Calculations on rhombohedral Y$_{2}$Te$_{2}$S (No. 166) with PBE+D3(BJ) yield a formation energy of -1.59 eV/atom. Calculations on Ta2SiC (P4/mmm) with PBE yield a density of states within about 0.2 eV of the Fermi level of 0.464 states/eV per atom, a mean Fermi velocity of 6.703 10⁵ m/s, a shear modulus (Hill average) of 116.3 GPa, a Young's modulus (Hill average) of 294.9 GPa, an elastic constant C11 of 362.7 GPa and an elastic constant C12 of 196.4 GPa. With rev-vdW-DF2, we obtain for monoclinic ordered W$_{0.5}$Mo$_{0.5}$Se$_{0.25}$Te$_{1.75}$ (No. 6) a volume of 25.4 Å³/atom. Calculations on hexagonal SiC (No. 194) with r²SCAN yield a volume of 8.3 Å³/atom. Experimentally, SiC (24-layer polytype, R3m) has a volume of 10.37 Å³/atom (diffraction). Calculations on rock-salt BaSe (No. 225) (at 1.5 GPa) with PBEsol yield a volume of 33.9 Å³/atom. Experimentally, BaSe (Fm-3m) at ambient pressure has a volume of 35.94 Å³/atom (diffraction). With PBE, we obtain for InAlN2 (P3m1) (+2% biaxial strain in the (0001) plane, other dimensions held) a mean distance to the nearest neighbour of 1.991 Å, a shortest distance from N to its first shell of neighbours of 1.893 Å and a longest distance from N to its first shell of neighbours of 2.227 Å. Calculations on TiCu (P4/nmm) (-1.5% biaxial strain in the (001) plane) with LDA yield a density of states within about 0.2 eV of the Fermi level of 0.574 states/eV per atom, a mean Fermi velocity of 4.132 10⁵ m/s, an energy relative to the unstrained cell of 3.603 meV/atom and a mean in-plane stress, positive in tension of -2.708 GPa. Calculations on monoclinic ordered W$_{0.5}$Mo$_{0.5}$S$_{2}$ (No. 12) (at 3 GPa) with GFN1-xTB (tight binding) (remark: doubtful) yield a mean electron effective mass of 0.94 m_e. With EAM (force field), we obtain for hexagonal ordered W$_{0.5}$Mo$_{0.5}$Co$_{3}$ (No. 187) a lowest optical phonon at the zone centre (negative if imaginary) of -90.00 cm⁻¹. Calculations on Ti2WMoAl12 (P4/mmm) with PBEsol yield a formation energy of -0.32 eV/atom. Calculations on Bi3AlO6 (R3) with PBE yield a volume of 14.6 Å³/atom. Calculations on trigonal Al$_{3}$As$_{2}$Sb (No. 156) (-1.5% axial strain in the [0001] direction) with r2SCAN+D3(BJ) yield a calculated smallest direct gap of 1.360 eV.